Computed values

Within HSE, YIr2O6 (P-31m) is found to have a computed band gap of 0.83 eV. Within r²SCAN, LiYb2YSeS3 (Pnma) is found to have a computed band gap of 0.00 eV. Within GW (G0W0 from r²SCAN), NaCaP (F-43m) is found to have a computed band gap of 3.10 eV. Sr4Ca9Cd4O17 (P4/mmm) was studied in r²SCAN, where its computed band gap equals 1.54 eV. Within HSE, CoMnScSbO6 (R3) is found to have a computed band gap of 3.25 eV. Within HSE, Li2CaOS (P63/mmc) is found to have a computed band gap of 4.93 eV. Zn9O8(OH)F (P1) was studied in HSE06+D3, where its computed band gap equals 2.50 eV. KLiMgTe2 (P21/c) was studied in r²SCAN, where its computed band gap equals 3.16 eV. Within HSE, MgZn3O4 (Pmn21) is found to have a computed band gap of 3.21 eV. In experiments on MgZn3O4 (alloy, P63mc), the band gap is 3.83 eV (film, optical absorption). Within GW (G0W0 from r²SCAN), aluminium antimonate (I41md) (start: r²SCAN) is found to have a computed band gap of 4.35 eV. NbB3O6 (Pm) was studied in r²SCAN, where its computed band gap equals 0.85 eV. Within HSE, CaAl2ThO6 (Pmn21) is found to have a computed band gap of 6.89 eV. FrRb11(OCN)12 (C2) was studied in r²SCANh, where its computed band gap equals 5.94 eV. Within r²SCAN+rVV10, LaAcN2 (Pmm2) is found to have a computed band gap of 0.61 eV. Within r²SCAN, Cu7Ge2 (C2/m) is found to have a computed band gap of 0.00 eV. TlLa2BiO7 (P4122) was studied in HSE, where its computed band gap equals 1.38 eV. Rb3TlF4 (Pm-3m) was studied in DD-RSH-CAM with spin-orbit coupling, where its computed band gap equals 6.92 eV. Within HSE, Hg2PdSb2F18 (P-3) is found to have a computed band gap of 4.07 eV. YMgAlSiO6 (Ibca) was studied in HSE, where its computed band gap equals 6.47 eV. Within HSE, half-Heusler ThPtSn is found to have a computed band gap of 1.08 eV. Ca2PbF6 (P-6) was studied in HSE, where its computed band gap equals 5.14 eV. CaLaBiO2F4 (I4mm) was studied in PBE0, where its computed band gap equals 4.87 eV. Within HSE, CaAg2GeSe4 (I-42m) is found to have a computed band gap of 1.72 eV. TlCaF5·H2O (Cm) was studied in HSE, where its computed band gap equals 3.35 eV.